formula, symmetry, case, method, remark, result, measured
K2Zn2STe2, "C2/m, #12", -, DFT (r2SCAN), -, D_calc 3.955 g/cm3; mean nearest-neighbor separation 2.637 Å; length of lattice vector a 13.78 Å; unit cell dimension b 4.332 Å; unit-cell edge length c 8.199 Å; β angle of the conventional unit cell 121.6 °, -
ordered BeSn0.5Ge0.5SbAs, "C2, #5", -, PET-OMAD-S (machine-learned potential), -, atomic volume 23.5 Å³/atom, -
ordered Ti3RuZn1.5Cd0.5, "I4mm, #107", -, MACE-MPA-0 (machine-learned potential), -, atomic volume 15.8 Å³/atom, -
Ta3MoW4, "P4/mmm, #123", -, LAK, -, atomic volume 17.1 Å³/atom, -
GaS, "R-3m, #166", -, PET-OMat-S+D3(BJ) (machine-learned potential), -, minimum optical phonon frequency ω_min at the Γ point (imaginary modes negative) 64.97 cm^-1, -
YAuS2, P2/m, -, DFT (r2SCAN), -, max. Γ phonon freq. (computed cell) 337.8 cm^-1, -
ordered In0.25Al0.75Sb0.25As0.75, "P3m1, #156", (10-10) in-plane biaxial strain of -1.5%, DFT (r2SCAN), -, minimum optical phonon frequency ω_min at the Γ point (imaginary modes negative) 37.83 cm^-1, -
Pb7Se5Te2, "R-3m, #166", -, DFT (r2SCAN), -, E_f -0.63 eV per atom, -
K6O2S, "P-31m, #162", -, rev-vdW-DF2, -, calculated E_g (direct) 0.721 eV, -
SnHgS2, "P3m1, #156", uniaxially strained by +1% along [11-20], hybrid DFT (HSE06), doubtful: two programs disagree under PBEsol, calculated bandgap 0.51 eV, -
ordered Sn0.25Si0.25Ge0.5, "Pmm2, #25", -, DFT (r2SCAN), -, minimum optical phonon frequency ω_min at the Γ point (imaginary modes negative) 76.04 cm^-1; mean phonon thermal conductivity κ_ph at a temperature of 300 K 44.49 W/(m·K); average lattice thermal conductivity of the isotopically pure crystal at 300 K 49.66 W/(m·K), -
TaAl2, "Cmmm, #65", -, optB86b-vdW, doubtful: it includes the strain energy of another functional's geometry, E_f -0.22 eV per atom, -
Hf2Ni, "I4/mcm, #140", -, vdW-DF-cx, -, minimum optical phonon frequency ω_min at the Γ point (imaginary modes negative) 94.20 cm^-1, -
GeIn4STe6, P-3m1, on the lattice of GeAs4STe6, rVV10, without LO-TO splitting, top zone-centre optical mode 182 cm^-1, -
AgAcPH, P4/nmm, -, SevenNet-0 (machine-learned potential), without LO-TO splitting, top zone-centre optical mode 912 cm^-1, -
SrZrO3, "Pnma, #62", (001) in-plane biaxial strain of -1%, GW (G0W0 from r2SCAN), -, calculated E_g (direct) 5.561 eV, -
ordered Al1.5In0.5S3, "R3, #146", -, DFT (LDA), -, E_f -1.10 eV per atom, -
Hf3IrAl3Si2, "P-62m, #189", -, DFT-PBEsol, -, E_f -0.74 eV per atom, -
SnBi4S7, P-3m1, +1.2% uniaxial strain along [11-20], r2SCAN+rVV10, -, atomic volume 25.9 Å³/atom, -
TiMoSi2, "Pmm2, #25", -, DFT-PBEsol, -, bulk modulus K 176 GPa, -
ordered Sn0.25Si0.75, "P3m1, #156", at a pressure of 1 GPa, r2SCANh, -, calculated E_g (direct) 0.845 eV, -
ordered Sc0.25In0.25Al0.5N, "P-4m2, #115", -, r2SCAN+rVV10, -, harmonic mean of the directional hole effective masses 1.007 m₀, -
CoMo3, "Immm, #71", uniaxially strained by -0.5% along [001], DFT-PBEsol, -, minimum optical phonon frequency ω_min at the Γ point (imaginary modes negative) 123.9 cm^-1, -
Nb, "Im-3m, #229", -, PET-OMAD-S (machine-learned potential), -, longitudinal sound velocity v_l (polycrystalline) 4.486 km/s; transverse wave speed c_T in a polycrystalline solid 1.589 km/s; θ_D^el 206.8 K, "longitudinal speed of sound 5.03 km/s (ultrasonic), transverse speed of sound 2092 m/s (293 K), Debye temperature 277 K (low-temperature limit)"
ScCuMnGe2, "I-4m2, #119", in the unit cell of YCuMnGe2, hybrid DFT (HSE06), doubtful, minimum optical phonon frequency ω_min at the Γ point (imaginary modes negative) 71.44 cm^-1, -
Te2O3F2, "P-1, #2", -, HSE06+D3(BJ), without LO-TO splitting, top zone-centre optical mode 764 cm^-1, -
ZrPdSn, F-43m, "+2% biaxial strain in the (111) plane, other dimensions held", PET-MAD-S 1.6 (machine-learned potential), -, minimum optical phonon frequency ω_min at the Γ point (imaginary modes negative) 160.1 cm^-1, -
SrPbMgO2ICl, "Cm, #8", in the unit cell of SrPbCdO2ICl, DFT (r2SCAN), -, minimum optical phonon frequency ω_min at the Γ point (imaginary modes negative) 48.58 cm^-1, -
Ca2SnPtO6, "C2/m, #12", -, PET-OMAD-S (machine-learned potential), -, bulk modulus K 144 GPa, -
Ba2Sr3Pd, "Immm, #71", -, DFT (r2SCAN), without LO-TO splitting, top zone-centre optical mode 136 cm^-1, -
MgLiCuSnS4, I-4, +3% biaxial strain in the (001) plane, DFT-PBEsol, -, energy relative to the unstrained structure 6.271 meV/atom; average in-plane stress (tensile positive) 1.566 GPa, -
TiTe2, "P63/mmc, #194", -, DFT (LDA), -, atomic volume 24.5 Å³/atom, TiTe2 (P-3m1): volume 26.76 Å³/atom (diffraction)